Calculated properties

compound & space group & functional & formation enthalpy [eV per atom] & measured \\
\hline
GeIrO$_{2}$ & P-3, #147 & DFT-r2SCAN & -1.0 & - \\
Al$_{2}$Ga$_{7}$Li$_{2}$NaTi$_{8}$ & Cmcm, #63 & r2SCAN+rVV10 & -0.4 & - \\
OP$_{2}$Sr$_{3}$ & P4/mbm, #127 & DFT-r2SCAN & -1.8 & - \\
In2SeS2 & I41md & r2SCAN+rVV10 & -0.7 & - \\
InPdSb & F-43m, #216 & DFT-r2SCAN & -0.4 & - \\
Lu$_{2}$O$_{6}$W & P2/c, #13 & DFT-r2SCAN & -3.3 & - \\
O$_{2}$Sr & P2/c, #13 & r2SCAN+U+rVV10 & -2.2 & O2Sr (I4/mmm): formation enthalpy = -153.6 kcal/mol, or -2.22 eV/atom (298 K) \\
10H-CSi & P3m1, #156 & HSE06+D3 & -0.4 & CSi (phase not stated): formation enthalpy = -65.3 kJ/mol (298 K, marked uncertain) \\
In$_{5}$N$_{8}$Zn$_{7}$ & P3m1, #156 & r2SCANh & 0.0 & - \\
KNaCuP & Pmma & r2SCANh & -0.4 & - \\
Ba$_{2}$K$_{2}$O$_{6}$ & I2$_{1}$3, #199 & DFT-r2SCAN & -1.7 & - \\
CaSi2S5 & I-42d & DFT-r2SCAN & -1.1 & - \\
BaGd$_{7}$HO$_{15}$Sc$_{8}$ & Cm, #8 & DFT-r2SCAN & -2.9 & - \\
Si$_{2}$ThZn & P-3m1, #164 & DFT-r2SCAN & -0.5 & - \\
AuCs$_{17}$Pr$_{18}$S$_{36}$ & Amm2, #38 & HSEsol & -2.0 & - \\
BiNi$_{10}$Se$_{3}$Ta$_{2}$ & Amm2, #38 & r2SCAN+rVV10 & -0.3 & - \\
CuMoO$_{4}$-III & - & r2SCAN+U+rVV10 & -1.6 & formation enthalpy = -225 kcal/mol (298 K) \\
NiSi$_{3}$Y$_{2}$ & Fmmm, #69 & DFT-r2SCAN & -0.9 & - \\
N$_{12}$Rb$_{3}$Ti$_{8}$ & P2/m, #10 & DFT-r2SCAN & -1.4 & - \\
H$_{8}$RuSr & I-4m2, #119 & DFT-r2SCAN & -0.3 & - \\
U3Si & I4/mcm & DFT-r2SCAN & -0.3 & formation enthalpy = -22 kcal/mol (298 K) \\
Al$_{3}$N$_{16}$W$_{8}$ & R-3m, #166 & DFT-r2SCAN & -0.6 & - \\
Cs$_{3}$La$_{4}$O$_{21}$Ta$_{4}$TlW & Pm, #6 & DFT-PBEsol & -2.8 & - \\
AgBi$_{2}$O$_{10}$TaTe$_{2}$ & P-1, #2 & DFT-HSE06 & -1.3 & - \\
AgBe2InTe4 & I-4 & r2SCAN+rVV10 & -0.4 & - \\
Cs$_{4}$F$_{9}$NaO$_{3}$SnW & R3m, #160 & DFT-r2SCAN & -2.9 & - \\
Pd2PtAl6 & P1 & DFT-r2SCAN & -0.8 & - \\
N$_{6}$Pt$_{15}$Rh$_{4}$Ti$_{13}$ & Pm-3m, #221 & DFT-PBEsol & -1.1 & - \\
Ba3TiO5 & P4/mmm & DFT-r2SCAN & -3.2 & - \\
NaBa2La5Zn16Al8 & P4/mmm & r2SCAN+rVV10 & -0.4 & - \\
B2 AgY & - & DFT-r2SCAN & -0.3 & formation enthalpy = -53.6 kJ/mol \\
Ge$_{11}$Sb & P-4m2, #115 & r2SCAN+rVV10 & 0.1 & - \\